Formula & Space group & System & Theory & Remark & Work function [eV] & experiment \\
\hline
N3 Nb1 Ti2(001) surface & I4/mmm, #139 & 19.2 Å film & DFT-PBEsol & - & 3.26 & - \\
MnP-type chromium arsenide(100) surface & - & 11.2 Å film & DFT-PBEsol & doubtful: the cells may differ in a second way, such as a distortion that only some of them made, so their differences needn't come from the stated change & 4.94 & - \\
ZrMoS4 & Pmmn & sheet, 2 layers & DFT (LDA) & - & 6.39 & - \\
rock salt cerium monotelluride(001) surface & - & 12.5 Å film & DFT-PBEsol & - & 3.12 & - \\
La1 P2 Ru2(101) surface & I4/mmm, #139 & 3.8 Å film & DFT-r2SCAN & - & 4.38 & - \\
Cu1 Mg1 P1(100) surface & Pnma, #62 & 9.7 Å film & DFT-PBEsol & - & 2.78 & - \\
rhodium(111) surface & - & 10.9 Å film & DFT-r2SCAN & - & 5.16 & work function 5.46 eV (single crystal, (111) face, recommended value from a review of measurements) \\
Ir1 O4 Ru1(010) surface & Cmmm, #65 & 6.3 Å film & DFT-r2SCAN & - & 6.10 & - \\
Ni1 Ru1 Si2 & - & (110) slab, about 8 Å thick, with Ir for the outermost Ru & DFT-PBE & - & 4.87 & - \\
Td-tantalum iridium telluride & - & 2D sheet, 1 layer & DFT-PBEsol & - & 4.32 & - \\
3R-niobium disulfide & R3m, #160 & 2D sheet, 1 layer & PBE+D3(BJ) & - & 6.06 & - \\
Ge1 Sb4 Se8 Sn1 & - & Si_{Sb} (site 3 of 4) in a sheet, 12.5% Si & DFT-PBEsol & doubtful & 5.22 & - \\